chalcopyrite magnesium silicon nitride, +4.5% uniaxial strain along [110], other dimensions held by GAM -> calculated electronic band gap 3.71 eV [expt.: unstrained MgSiN2 (wurtzite-type superstructure, orthorhombic, Pna21): band gap 5.6 eV (powder, X-ray absorption and emission spectroscopy)]
Ir4NbTa3La2 in C222, orthorhombic by DFT-PBEsol -> B0 167 GPa
Fe3Co2 in C2/m, monoclinic by PBEsol+SOC -> DOS within ~0.2 eV of EF 0.822 states/eV per atom, largest local spin magnetic moment μ_spin 2.528 μB, largest magnitude of the atomic orbital moment μL 0.073 μB
Cu2Au4Sc2B in I4/mmm, tetragonal by DFT-PBEsol -> average volume per atom 15.6 Å³ per atom
ZnGeO3 (zinc metagermanate) in Amm2, orthorhombic by rigid-ion Morse (force field) -> average volume per atom 14.0 Å³ per atom
CsLiAu2F8 in Imm2 by HISS+SOC (remark: without LO-TO splitting) -> highest optical phonon frequency at Γ 656 cm^-1
Zn2Cd2MgSe5 in R3m, rhombohedral by r²SCAN+D3(BJ) -> calculated electronic band gap 1.50 eV
GaCuMg4 in I422, tetragonal by DFT-PBEsol (remark: without LO-TO splitting) -> highest optical phonon frequency at Γ 270 cm^-1
SnNbHfC in P-3m1, trigonal by SevenNet-l3i5 (machine-learned potential) -> average volume per atom 16.9 Å³ per atom
ZnCdMgO3 in P6_3mc, hexagonal by PET-OMAD-S (machine-learned potential) -> shear modulus (VRH average) 33.10 GPa, polycrystalline Young's modulus (Hill) 90.67 GPa, stiffness matrix element C11 153.8 GPa, stiffness matrix element C12 89.76 GPa, stiffness matrix element C13 92.26 GPa, stiffness matrix element C33 194.4 GPa
zinc-blende CdS in F-43m, +2.4% uniaxial strain along [111], other dimensions held by DFT-r2SCAN -> calculated electronic band gap 1.45 eV [expt.: unstrained CdS (cubic, F-43m): band gap 2.5 eV (298 K)]
Mo3Ti3Ge2Si in P-62m, hexagonal by DFT-PBEsol -> average volume per atom 15.1 Å³ per atom